At the HSE06 level, Zr₂RhHg [P4/mmm] (remark: doubtful: it relaxed to a cell whose proportions differ from the given one's by over 8%) shows a formation enthalpy of -0.53 eV atom⁻¹. At the PBEsol level, Hf₂RuCu [Fm3̄m] shows an electronic DOS in a window of about ±0.2 eV centered on the Fermi energy of 0.736 states/eV per atom, a ⟨v_F⟩ of 3.846 10⁵ m/s, a G_VRH of 48.29 GPa, a VRH Young's modulus of 132.6 GPa, an elastic modulus C11 of 211.6 GPa and an elastic modulus C12 of 155.7 GPa. At the evGW@r²SCAN level, Na2LaBiTeS3 [Pm] (-0.5% uniaxial strain along [001]) shows a computed band gap of 3.11 eV. According to r²SCAN+D3(BJ), As2SSe2 [R-3m] (+1.5% biaxial strain in the (0001) plane) (remark: without LO-TO splitting) has a highest Γ-point phonon frequency of 262 cm⁻¹. At the PBEsol level, ordered Sc₀.₂₅In₀.₅Ga₀.₂₅N [C2/m] shows a softest optical mode frequency at q = 0 (negative if unstable) of 95.47 cm⁻¹. At the HSE06 level, AuInS2 [P-4m2] shows a computed band gap of 0.31 eV. At the HISS level, CsBe₄P₃ [P4/mmm] shows a computed band gap of 1.72 eV. At the LDA level, MoRu₃Ge₂ [P4/mmm] (remark: without LO-TO splitting) shows a highest Γ-point phonon frequency of 271 cm⁻¹. At the PBEsol level, CdTlP₃O₆ [R3] shows a computed lowest direct band-gap energy E_dir of 3.344 eV. According to PBEsol, ordered Mg₀.₅Zn₀.₅BeSe₂ [P4̄2m] has a V/N of 20.3 Å³/atom. According to MACE-MPA-0 (machine-learned potential), Pb₂HgSn₃Se₆ [C2/m] has a G_VRH of 14.59 GPa, a VRH Young's modulus of 36.72 GPa, a Voigt-Reuss-Hill Poisson ratio ν_VRH of 0.258, a speed of sound (longitudinal, polycrystalline) of 2.534 km s⁻¹, a transverse acoustic velocity v_T in polycrystalline form of 1.447 km s⁻¹ and a θ_D^el of 156.4 K. At the HSE06 level, AgYSSe [R3m] shows a computed lowest direct band-gap energy E_dir of 3.194 eV. According to PET-OMAD-S (machine-learned potential), scandium disilicide [Cmcm] has a V/N of 16.2 Å³/atom. As measured, ScSi2 (P6/mmm) has a volume of 14.97 Å³/atom (diffraction). According to PBEsol, Rh7Ga [Fm-3m] (+2.4% uniaxial strain along [001], other dimensions held) has a softest optical mode frequency at q = 0 (negative if unstable) of 106.4 cm⁻¹. According to r²SCAN+D3(BJ), Lu₄S₃O₄ [Amm2] has a formation enthalpy of -3.19 eV atom⁻¹. At the r²SCAN level, BaTiF6 [R-3m] (+2.4% uniaxial strain along [11-20]) shows an ε(0) of 11.0.